First-principles data

NiAg2 (Immm, no. 71)
functional: EAM (force field)
atomic volume: 15.4 Å^3/atom

cubic perovskite BaRuO3 (Pm-3m), +1% uniaxial strain along [111]
functional: PBEsol
spin polarization near the Fermi level: 3.53 %
strain energy per atom: 1.007 meV per atom
applied uniaxial stress (σ > 0 for tension): 2.312 GPa

ScNbGe2 (Pmn21, no. 31), +0.75% (100) biaxial strain
functional: PBE
strain energy per atom: 1.148 meV per atom
mean biaxial stress (tension positive): 1.473 GPa

LuZn3PAs2 (P-6m2, no. 187), -0.5% uniaxial deformation along [0001]
functional: PBEsol+U
strain energy per atom: 0.331 meV per atom
applied uniaxial stress (σ > 0 for tension): -0.852 GPa

NaNiFeAs2 (I-4m2, no. 119)
functional: PBEsol
density of states N(E) averaged over approximately EF ± 0.2 eV: 0.497 states/eV per atom

BiInSb2Te6 (R3m, no. 160), under 1 GPa
functional: PBE+D3(BJ)
DOS at EF: 0.028 states/eV per atom

InGa7P5As3 (Cm), +1% uniaxial strain along [010]
functional: GFN1-xTB (tight binding)
strain energy per atom: 0.642 meV per atom
applied uniaxial stress (σ > 0 for tension): 0.890 GPa

GeSi6C6Sn (R3m)
functional: MACE-MPA-0 (machine-learned potential)
stiffness matrix element C44: 68.74 GPa
isotropic Poisson ratio (VRH): 0.279
empirically estimated Vickers hardness: 12.36 GPa
speed of sound (longitudinal, polycrystalline): 8.044 km s⁻¹
aggregate shear-wave velocity VS: 4.454 km s⁻¹
θD^el: 637.9 K

ordered In0.5Al0.5As0.5Sb0.5 (R3m, no. 160), -2.4% (0001) biaxial strain
functional: PBE
strain perpendicular to the (0001) plane: 1.286 %

Sb (Im-3m, no. 229)
functional: LDA
atomic volume: 26.0 Å^3/atom
measured: Sb (R-3m): volume 29.96 Å³/atom (4 K, diffraction)

TaMo3Se5Te3 (Pm, no. 6)
functional: revTPSS
remark: doubtful: it includes the strain energy of another functional's geometry
formation enthalpy: -0.55 eV/atom

Pd3Ta (I4/mmm, no. 139), using the Pd3Cu cell parameters
functional: EAM (force field)
stiffness matrix element C44: 131.6 GPa
isotropic Poisson ratio (VRH): 0.416
speed of sound (longitudinal, polycrystalline): 5.518 km s⁻¹
aggregate shear-wave velocity VS: 2.095 km s⁻¹
θD^el: 292.8 K